PbSe2 [Pa-3] (+1.2% biaxial strain in the (111) plane) was studied in HSE06, where its lattice parameter a equals 7.254 Å, its crystallographic density Dx equals 6.356 g cm⁻³, its mean nearest-neighbour distance equals 2.603 Å, its smallest first-neighbour distance of selenium equals 2.357 Å, its longest Se–neighbour distance in the first coordination sphere equals 2.360 Å and its (111) out-of-plane strain equals -1.745 %.
Within r2SCAN, chalcopyrite MgSiP2 is found to have a lattice parameter a of 5.713 Å, a cell length c of 10.18 Å, a crystallographic density Dx of 2.285 g cm⁻³, a mean nearest-neighbour distance of 2.323 Å and a mean bond length at the Mg site for 4-fold coordination of 2.541 Å. When it is measured, a = 5.72, c = 10.11 Å and the density is 2.296 g/cm³ (chalcopyrite, X-ray).
CrTaSiC3 [P3m1] was studied in r2SCAN, where its lattice parameter a equals 3.199 Å, its cell length c equals 8.094 Å, its crystallographic density Dx equals 6.878 g cm⁻³ and its mean nearest-neighbour distance equals 1.956 Å.
Within r2SCAN, Fe [Fm-3m] (remark: doubtful) is found to have a lattice parameter a of 3.412 Å, a crystallographic density Dx of 9.337 g cm⁻³, a mean nearest-neighbour distance of 2.413 Å, a smallest first-neighbour distance of iron of 2.413 Å and a longest Fe–neighbour distance in the first coordination sphere of 2.413 Å. Measurements on it find a = 3.59 Å (fcc, metastable fcc phase). Measurements on Fe (Im-3m) find a density of 7870 kg/m³ (at STP).